- orthorhombic perovskite BaTiO3: GW (G₀W₀@PBE) computed band gap 3.5 eV [experimental value: BaTiO3 (perovskite, P4mm): band gap 3.3 eV (approximate)]
- β-NaS (space group P63/mmc), +3% biaxial strain in the (0001) plane: DFT (r2SCAN) computed band gap 1.8 eV
- perovskite CaTiO3 (space group Pnma): DFT (r2SCAN) computed band gap 2.8 eV [experimental value: band gap 3.5 eV (orthorhombic perovskite)]
- Pb2CuWO6 (space group I4/m), +1% uniaxial strain parallel to [001]: DFT (PBEsol) computed band gap 0.0 eV
- GeS, 2D sheet, lattice parameters set to GeSe values: HSE06@PBE computed band gap 2.1 eV
- CdI2-type CoBr2: DFT-LDA computed band gap 0.0 eV [experimental value: CoBr2 (P-3m1): band gap 3.0 eV (film, 1 layer, scanning tunnelling spectroscopy)]
- Mg4SeTe3 (space group P3m1): DFT (PBE) computed band gap 2.0 eV
- YLuAl2O6 (space group P-3m1), -1% biaxial strain in the (10-10) plane: PBE0@PBE computed band gap 6.2 eV
- MoS2, 2D sheet, +1.2% equibiaxial in-plane strain: HSE06@PBE computed band gap 2.0 eV
- Bi4AsO4Br (space group C2/m), uniaxially strained by -3% along [100], zero transverse strain: DFT (PBE) (remark: doubtful: the gap is so narrow that the bands may be crossed or inverted) computed band gap 0.1 eV
- La2AlGaO6 (space group R-3), pressure: 15 GPa: DFT (r2SCAN) computed band gap 4.8 eV
- Ga2AlAs3 (space group Imm2), (001) in-plane biaxial strain of +4.5%: HSE06@PBE computed band gap 0.9 eV